First-principles data

[HSE03] ZnSnPbCl6 (P312): calculated minimum direct energy gap = 2.285 eV
[PBE0] LaBaPI2 (P-6m2), at 6 GPa: calculated minimum direct energy gap = 1.641 eV
[PBE0@PBE] Ca4HfN4 (P-1), +1% biaxial strain in the (100) plane: calculated minimum direct energy gap = 3.025 eV
[HSE06@PBE] Hf2ZrSnS8 (I-42m): calculated minimum direct energy gap = 2.350 eV
[PBE+D3(BJ)] 2H-WSSe: calculated minimum direct energy gap = 1.719 eV; vs measured: WSSe (alloy, P63/mmc): optical gap 1.77 eV (1 layer, micro-photoluminescence peak)
[HSE06@PBE] SnSiS2Se2, 2D slab, +1.5% biaxial strain in its plane: calculated minimum direct energy gap = 1.399 eV
[HSE06] GeSi3 (P3m1): calculated minimum direct energy gap = 1.402 eV
[PBE0] Li8ZrO6 (R-3): calculated minimum direct energy gap = 7.576 eV
[PBEsol] CdHgZn3S5 (R3m), -0.8% biaxial strain in the (0001) plane: calculated minimum direct energy gap = 0.698 eV
[GFN1-xTB (tight binding)] 15R-carborundum: calculated minimum direct energy gap = 3.116 eV; vs measured: SiC (cubic, F-43m): smallest direct gap 6.0 eV (300 K)
[PBE] Ag3TaSb2O9 (P-3m1): calculated minimum direct energy gap = 1.485 eV
[PBE0@PBE] Zn8S2Se3Te3 (Pm), -3% biaxial strain in the (001) plane: calculated minimum direct energy gap = 1.881 eV
[PBE+D3] hexagonal La2O3 (P-3m1), +2% uniaxial strain along [1-100], other dimensions held: calculated minimum direct energy gap = 3.990 eV; vs measured: La2O3 (C-form, Ia-3): optical gap 5.6 eV (film, onset of strong absorption, UV absorption edge)
[HSE06] YIn2AlN4 (Pmm2) (remark: doubtful: the step to a band edge, which was taken from another method's bands, may not hold here): calculated minimum direct energy gap = 1.213 eV
[PBEsol0] MgZn2Te3 (Cm), +1% uniaxial strain along [100]: calculated minimum direct energy gap = 2.710 eV
[PBEsol] CuAu-ordered InGaP2, -0.75% uniaxial strain along [110]: calculated minimum direct energy gap = 0.890 eV; vs measured: unstrained Ga0.5In0.5P (alloy, F-43m): band gap 1.85 eV (direct)
[HSE06@PBE] lithium metaarsenite (LiAsO2) (R-3m), on the lattice of LiSbO2: calculated minimum direct energy gap = 2.604 eV
[mBJ+SOC] SnO2 (P6222), on the lattice of TiO2: calculated minimum direct energy gap = 4.567 eV; vs measured: unstrained SnO2 (P42/mnm): band gap 3.6 eV (0 K)
[LDA] 8H-zinc(II) sulfide: calculated minimum direct energy gap = 1.812 eV; vs measured: band gap 3.83 eV (8H)
[HSE06] TiSnS4, 2D slab, on the lattice of TiSnSe4: calculated minimum direct energy gap = 1.513 eV
[PBE0@PBE] Li8PtO6 (R-3), at 2.5 GPa: calculated minimum direct energy gap = 4.773 eV
[GW (G0W0@PBE)] cubic cadmium(II) sulfide (F-43m): calculated minimum direct energy gap = 2.209 eV; vs measured: band gap 2.42 eV (sphalerite, 298 K)
[GW (G0W0@PBE)] Sn2Ge2SeTe3 (Pm), -1.5% uniaxial strain along [100]: calculated minimum direct energy gap = 0.549 eV
[HSE06] PbSiP2 (P3m1): calculated minimum direct energy gap = 1.617 eV
[r2SCAN] Cs2Ag4Cl4IBr (Pm), -0.8% uniaxial strain along [001]: calculated minimum direct energy gap = 2.622 eV
[HSEsol] MoWS4, 2D slab, +1.5% uniaxial strain in its plane, at right angles to a shortest lattice vector: calculated minimum direct energy gap = 2.202 eV
[r²SCAN+rVV10] wurtzite CdTe (P63mc): calculated minimum direct energy gap = 1.104 eV; vs measured: CdTe (P63mc): band gap 1.47 eV (film, UV-Vis absorption)
[PBEsol] LiBi2NbO6 (Pm), +3% biaxial strain in the (010) plane, other dimensions held: calculated minimum direct energy gap = 2.667 eV
[HSE06@PBE] AgGaSeTe (Cc), +2.4% biaxial strain in the (001) plane, other dimensions held: calculated minimum direct energy gap = 0.974 eV
[PBE] SbNbF8 (C2/m) (remark: doubtful: the gap is so narrow that the bands may be crossed or inverted): calculated minimum direct energy gap = 0.753 eV
[GLLB-SC] Ag2HgI4 (I-4), -1.2% biaxial strain in the (001) plane: calculated minimum direct energy gap = 2.188 eV; vs measured: Ag2HgI4 (I-4): band gap 2.45 eV (nanostructure, diffuse reflectance)
[HSE06@PBE] paraelectric antimony sulfide iodide (Pnma), -1.2% uniaxial strain along [010]: calculated minimum direct energy gap = 2.432 eV; vs measured: unstrained SbSI (paraelectric, Pnma): smallest direct gap 1.88 eV (along c, 298 K, E parallel to c, absorption edge)